Simulation summary

TASK gives paraelectric lithium tantalate a calculated minimum direct energy gap of 4.378 eV. Experimentally, LiTaO3 (R3c) has a smallest direct gap of 4.9 eV (298 K).

HSE06@PBE predicts that MgZnO2 (space group P3m1) (-1.5% uniaxial strain along [1-100], other dimensions held) has a calculated minimum direct energy gap of 3.487 eV. Measurements on MgZnO2 (alloy, P63mc) find a band gap of 4.5 eV (film).

PBE0@PBE gives wurtzite gallium nitride (at 3 GPa) a calculated minimum direct energy gap of 3.715 eV. Measurements on GaN (P63mc) at ambient pressure find a band gap of 3.4 eV (bulk).

PW91 gives Na3Li3P2 (space group Pmmm) a calculated minimum direct energy gap of 0.706 eV.

HSE06@PBE predicts that anti-K2NiF4-type Ca4P2O (+0.75% biaxial strain in the (110) plane) has a calculated minimum direct energy gap of 2.440 eV.

PBE0@PBE gives magnesium phosphide (space group P-3m1) (+1% biaxial strain in the (0001) plane) a calculated minimum direct energy gap of 3.046 eV. In experiments on unstrained Mg3P2 (Ia-3), the band gap is 1.6 eV (approximate value).

DFT-PBEsol gives NaSbTe2 (space group R-3m) a calculated minimum direct energy gap of 1.035 eV. Measurements on NaSbTe2 (alloy, Fm-3m) find a band gap of 0.47 eV.

GW (G0W0 from PBE) gives Ge3S2Se (space group P-3m1) (remark: doubtful: the gap is so narrow that the bands may be crossed or inverted) a calculated minimum direct energy gap of 0.145 eV.

DFT-r2SCAN predicts that Ga3AlP2As2 (space group P3m1) has a calculated minimum direct energy gap of 1.354 eV.

LAK gives ScCa2TaO6 (space group Pmm2) a calculated minimum direct energy gap of 3.671 eV.

HSEsol predicts that strontium titanate (space group R3m) has a calculated minimum direct energy gap of 3.784 eV. Measurements on SrTiO3 (perovskite, Pm-3m) find a smallest direct gap of 3.75 eV (ellipsometry).

HSE06@PBE gives W2SSe3 (space group P3m1) a calculated minimum direct energy gap of 1.873 eV.

GW (G0W0 from LDA) gives ScAlN2 (space group P4/mmm) (+1.2% biaxial strain in the (100) plane) a calculated minimum direct energy gap of 1.705 eV.

DFT-HSE06 predicts that 3C-gallium phosphide has a calculated minimum direct energy gap of 2.387 eV. In the lab, it shows a smallest direct gap of 2.77 eV (E0 transition).

rSCAN predicts that h-boron nitride has a calculated minimum direct energy gap of 4.134 eV. Measurements on BN (hexagonal (layered), P63/mmc) find a smallest direct gap of 6.42 eV (film, 300 K, photocurrent excitation spectroscopy).

DFT-HSE06 gives GeSi5C6 (space group P3m1) (on the lattice of SnSi5C6) a calculated minimum direct energy gap of 4.088 eV.

HSE06@PBE predicts that GeSiO4 (space group P2_1) (-1.5% uniaxial strain along [100]) has a calculated minimum direct energy gap of 6.110 eV.

HSEsol gives a sheet of Hf4ZrSnS12 a calculated minimum direct energy gap of 1.511 eV.

HSE06@PBE predicts that CsAlMo2O8 (space group P-3m1) has a calculated minimum direct energy gap of 5.745 eV.

mBJ gives rutile-type manganese(II) fluoride (remark: doubtful) a calculated minimum direct energy gap of 1.495 eV. In the lab, MnF2 (P42/mnm) shows a band gap of 9.0 eV (rutile).

HSE06@PBE gives Cd4S2SeTe (space group Cm) (-3% biaxial strain in the (001) plane) a calculated minimum direct energy gap of 1.051 eV.

DFT-HSE06 predicts that YAl3N4 (space group P3m1) (on the lattice of ScAl3N4) has a calculated minimum direct energy gap of 3.764 eV.

HSE06@PBE gives MgCdTe2 (space group P3m1) (at 8 GPa) a calculated minimum direct energy gap of 2.652 eV.

HSE06@PBE predicts that GeSi3C4 (space group P3m1) (-0.75% biaxial strain in the (0001) plane) has a calculated minimum direct energy gap of 4.385 eV.